formula, symmetry, case, theory, remark, result, expt.
Ag4Pd4Ge, No. 139, -, HISS, -, calculated bandgap energy 0.0 eV, -
HfZrNb2V4Ge4, I4mm, -, DFT (PBEsol), -, minimum optical phonon frequency ω_min at the Γ point (imaginary modes negative) 94.60 1/cm, -
MgAu2Al, No. 194, -, r2SCAN+SOC, -, density of states within about 0.2 eV of the Fermi energy 0.201 states/eV per atom, -
K3H2F, No. 71, -, DFT (r2SCAN), -, d_max from K to its first coordination shell 2.834 angstrom, -
AuMg5, P-62m, -, DFT-LDA, -, density of states within about 0.2 eV of the Fermi energy 0.270 states/eV per atom, -
Sn4GeSe5, No. 166, -, GAM, without LO-TO splitting, highest Γ-point phonon frequency 141 1/cm, -
Na7BiO6, No. 146, -, DFT (PBEsol), -, ε(0) 10, -
Ag2GeCdCl6, No. 146, -, hybrid DFT (HSE06), without LO-TO splitting, highest Γ-point phonon frequency 249 1/cm, -
Al2Ga2S5Se, No. 5, -, MS-B86bl, -, atomic volume 19 Å^3/atom, -
Nb2W, No. 164, -, TPSS, -, calculated bandgap energy 0.0 eV, -
zinc-blende GaAs, No. 216, under uniaxial strain of +2.4% in the [111] direction, MS2, -, atomic volume 23 Å^3/atom, unstrained GaAs (F-43m): volume 22.59 Å³/atom (diffraction)
LiGaS2, No. 115, -, DFT (PBEsol), -, effective mass of electrons 0.24 m_0, -
LiCuGa2SeS3, No. 1, -, SevenNet-0 (machine-learned potential), -, bulk modulus 51 GPa, -
MgAuZn2, I4/mmm, -, DFT (r2SCAN), -, electron-phonon resistivity at 300 K 7 μΩ cm, -
Sr2LaNbO6, C2/m, -, vdW-DF-cx, doubtful: it includes the strain energy of another functional's geometry, formation energy -3.3 eV atom⁻¹, -
BaCaSr4In2O2, No. 139, -, SCAN+rVV10, -, atomic volume 28 Å^3/atom, -
CrAs2, No. 12, "+4.5% strain along [001], no Poisson relaxation", OFR2, -, density of states within about 0.2 eV of the Fermi energy 0.375 states/eV per atom; total energy per atom referenced to zero strain 22.28 meV atom⁻¹; tension-positive uniaxial stress 10.25 GPa, -
Al2GeS, No. 122, -, hybrid DFT (HSE06), -, a-axis lattice constant 5.571 angstrom; c-axis length 11.33 angstrom; mass density 2.998 g/cm^3; mean distance to the closest neighbouring atom 2.426 angstrom; d_min(Ge–first shell) 2.426 angstrom; d_max from Ge to its first coordination shell 2.426 angstrom, -
FrCsAgTlCl6, No. 216, -, PBEsol+SOC, -, atomic volume 29 Å^3/atom, -
GeSiCSn, No. 156, -, RPA@r2SCAN, -, formation energy 0.3 eV atom⁻¹, -
Mn2Pt3Cu, No. 123, -, DFT (PBEsol), -, formation energy -0.3 eV atom⁻¹, -
Au2GeSSe2, No. 36, -, DFT (r2SCAN), without LO-TO splitting, highest Γ-point phonon frequency 384 1/cm, -
In, No. 229, -, OFR2, -, atomic volume 26 Å^3/atom, In (I4/mmm): volume 25.49 Å³/atom (diffraction)
Al5As4Sb, No. 119, under uniaxial strain of -1% in the [001] direction, hybrid DFT (HSE06), -, calculated bandgap energy 1.8 eV, -